Cd4Hg2S3Se3 in P3m1 by Stillinger-Weber (force field) => bulk modulus K 58 GPa
Ag₂Cu₃NiSn₂ in No. 6, -1.2% (001) biaxial strain by PBE => V/N 15.8 Å^3/atom
Ag in Fm-3m by LDA => V/N 16.0 Å^3/atom [experiment: volume 17.05 Å³/atom (293 K, diffraction)]
BST50 in No. 123, P4/mmm site ordering, fraction of unlike pairs = 33% by HSEsol => calculated band gap 3.15 eV [experiment: Ba0.5Sr0.5TiO3 (alloy, Pm-3m): optical gap 3.2 eV (film, spin-coated at 8000 rpm on Si(100), annealed 850 C, reflectance Tauc plot)]
Ga₃Al₂N₃Sb₂ in No. 160 by PBE (remark: doubtful: it includes the strain energy of another functional's geometry) => E_f -0.26 eV per atom
ZrWC in No. 132 by PBEsol => average DOS within approximately ±0.4 eV of the Fermi level 0.468 states/eV per atom, total-energy difference E − E(ordered Ima2) 18.77 meV atom⁻¹
Cs₂CuAlCl₆ in No. 123, constrained to the Cs₂CuAlBr₆ lattice by PBE => calculated band gap 0.00 eV
In2O in Pn-3m by PET-MAD-S 1.6 (machine-learned potential) => V/N 20.6 Å^3/atom
Mg₃Zn₅Te₈ in No. 25, Pmm2 site ordering, fraction of unlike pairs = 25% by r2SCAN => density 4.850 g cm⁻³, mean distance to the closest neighbouring atom 2.681 Å, length of lattice vector a 4.406 Å, b 17.77 Å, cell length c 6.212 Å
SrPbCl₄ in No. 166 by PBE => lowest Γ-point phonon frequency excluding acoustic modes (imaginary reported as negative) 37.99 cm-1, ⟨ε∞⟩ 3.671, static refractive index n(0) averaged over directions 1.916, birefringence Δn (ne − no) -0.016
SnSi₃ in No. 160 by PBEsol => V/N 23.3 Å^3/atom
MgZn3O4 in Amm2, -1.2% uniaxial strain along [010] by WC => calculated band gap 1.11 eV [experiment: Mg0.25Zn0.75O (alloy, wurtzite, P63mc): band gap 3.8 eV (film, 300 K, optical absorption)]
GeSi3C in Cm, +2% biaxial strain in the (001) plane by PBE => average DOS within approximately ±0.2 eV of the Fermi level 0.040 states/eV per atom
HfSSe, two-dimensional (2D) nanosheet by HSE06@PBE => calculated band gap 1.68 eV
Ba₃HfSn₂O₉ in No. 65 by SevenNet-l3i5 (machine-learned potential) => lowest Γ-point phonon frequency excluding acoustic modes (imaginary reported as negative) 80.95 cm-1
gallium arsenide by LDA => calculated direct band gap 0.499 eV [experiment: band gap 1.5 eV (0 K)]